Compound, Space group, Case, Method, Remark, Result, lab value
zinc-blende ZnS, "F-43m, No. 216", -, MS2, -, a 5.381 Å, "a = 5.4 Å (sphalerite 3C, cubic cell)"
CaAlSiN3, Cc, -, r²SCAN+rVV10, -, a 9.836 Å; b lattice parameter 5.639 Å; lattice parameter c 5.033 Å; lattice parameter β 90.13 deg, -
zircon-type yttrium orthoarsenate, -, -, vdW-DF3-opt2, -, a 7.068 Å; lattice parameter c 6.318 Å, "a = 7.039, c = 6.272 Å (chernovite, single crystal)"
tetragonal TlSe, I4/mcm, -, optB88-vdW, -, a 8.119 Å; lattice parameter c 7.132 Å, "a = 8.02, c = 7 Å (TlSe type, normal conditions)"
β-strontium carbodiimide, -, on the r2SCAN structure, G₀W₀@r²SCAN, -, calculated band-gap energy 5.52 eV, -
CoSb2O6, P42/mnm, -, r²SCAN0, -, calculated band-gap energy 3.42 eV, "optical gap 1.82 eV (powder, UV-visible spectroscopy)"
spinel CuRh2S4, "Fd-3m, No. 227", -, r²SCAN+rVV10, -, atomic volume 16.6 Å³/atom, volume 16.76 Å³/atom (diffraction)
sillenite Bi12GeO20, -, -, PBE0, -, shear modulus (isotropic average) 29.7 GPa; Young's modulus (isotropic average) 76.1 GPa; Poisson's ratio of a randomly oriented polycrystal 0.281; stiffness matrix element C11 121 GPa; stiffness matrix element C12 26.6 GPa; stiffness matrix element C13 26.6 GPa, "shear modulus 34.95 GPa (cubic, single crystal, 295 K, Hill average of single-crystal constants, adiabatic, resonance), Young's modulus 82 GPa, Poisson's ratio 0.28, C11 128 GPa (single crystal, 300 K), C12 30.5 GPa (single crystal, constant electric field)"
cubic barium difluoride, -, -, PBE0, -, a 6.205 Å, a = 6.196 Å (cubic)
LuCd4O(BO3)3, "Cm, No. 8", -, optB86b-vdW, -, calculated minimum vertical gap between the valence and conduction bands 2.17 eV, -
yttrium iron garnet (Y3Fe5O12), -, -, GGA-PBEsol, -, total (electronic + ionic) dielectric constant 27.4, "static permittivity 16 (garnet, ceramic, at X-band)"
Ti3AlC2, P63/mmc, -, r²SCAN+D3, -, ΔHf -0.89 eV/atom, -
Li2SO4·H2O, P21, -, r²SCAN, "of the electrons alone, at long wavelengths", birefringence Δn 0.0309, "size of the birefringence 0.025 (single crystal, at 532 nm)"
rock-salt strontium monosulfide, -, -, RPBE, -, total (electronic + ionic) dielectric constant 12.7, static permittivity 9.4
zinc-blende ZnSe, F-43m, -, revPBE, -, ΔHf -0.69 eV/atom, formation enthalpy -163 kJ/mol (298 K)
Y5Si3, P63/mcm, -, optB86b-vdW, -, atomic volume 24.2 Å³/atom, -
corundum-type Mg4Ta2O9, P-3c1, -, vdW-DF-cx, -, atomic volume 10.9 Å³/atom, volume 10.82 Å³/atom (diffraction)
rhombohedral dibismuth triselenide, -, -, r²SCAN, -, "sound velocity, longitudinal 2.42 km/s; transverse acoustic velocity 1.42 km/s; Debye temperature (ΘD) 138 K", Debye temperature 182 K (0 K)
Li2BeF4, R-3, -, RPBE, -, atomic volume 11.9 Å³/atom, volume 10.82 Å³/atom (diffraction)
TmPt3, Pm-3m, -, AM05, -, a 4.022 Å, a = 4.042 Å (ordered Cu3Au type)
EuZn2P2, P-3m1, -, optB86b-vdW, -, "sound velocity, longitudinal 4.67 km/s; transverse acoustic velocity 2.68 km/s; Debye temperature (ΘD) 328 K", -
zinc-blende gallium(III) antimonide, -, -, r²SCAN, -, ion-clamped dielectric constant 15.6, "electronic permittivity 14.44 (zincblende, 4 K, infrared reflectivity)"
potassium triniobate, "Cmcm, No. 63", -, vdW-DF3-opt2, -, ΔHf -2.80 eV/atom, -
CrBr3, R-3, -, revTPSS, it relaxed far from the starting structure, spin moment of chromium 2.78 μ_B, "ordered moment 2.83 μB (rhombohedral BiI3 type, for Cr, polarized neutron diffraction)"
Ba3Ta2Se9, "P21/c, No. 14", -, r²SCAN+D3, -, calculated band-gap energy 1.53 eV, "band gap 1.6 eV (monoclinic Ba3TM2Se9 type, powder, 298 K, UV-vis diffuse reflectance)"
tungsten tetrachloride oxide, "I4, No. 79", -, r²SCAN+rVV10, -, energy of cohesion 4.19 eV/atom, -
rock-salt hafnium(III) nitride, "Fm-3m, No. 225", -, SCAN, -, "sound velocity, longitudinal 6.06 km/s; transverse acoustic velocity 3.41 km/s; Debye temperature (ΘD) 494 K", "Debye temperature 291 K (NaCl type, 298 K, diffraction, X-ray Debye-Waller factors)"
Zn2Mo3O8, "P63mc, No. 186", -, revPBE, -, a 5.838 Å; lattice parameter c 10.170 Å, "a = 5.775, c = 9.915 Å (hexagonal)"
w-aluminium nitride, -, -, revTPSS, -, B0 201 GPa, bulk modulus 211 GPa (wurtzite)
CsHoZnTe3, Cmcm, -, r²SCANh, 4f levels left out, calculated minimum vertical gap between the valence and conduction bands 2.28 eV, "band gap 2.12 eV (orthorhombic, approximate)"
B2 IrAl, Pm-3m, -, revPBE+D3, -, a 2.970 Å, a = 2.987 Å
2H-tungsten(IV) selenide, "P63/mmc, No. 194", -, r²SCAN+D4, -, atomic volume 20.8 Å³/atom, volume 20.15 Å³/atom (diffraction)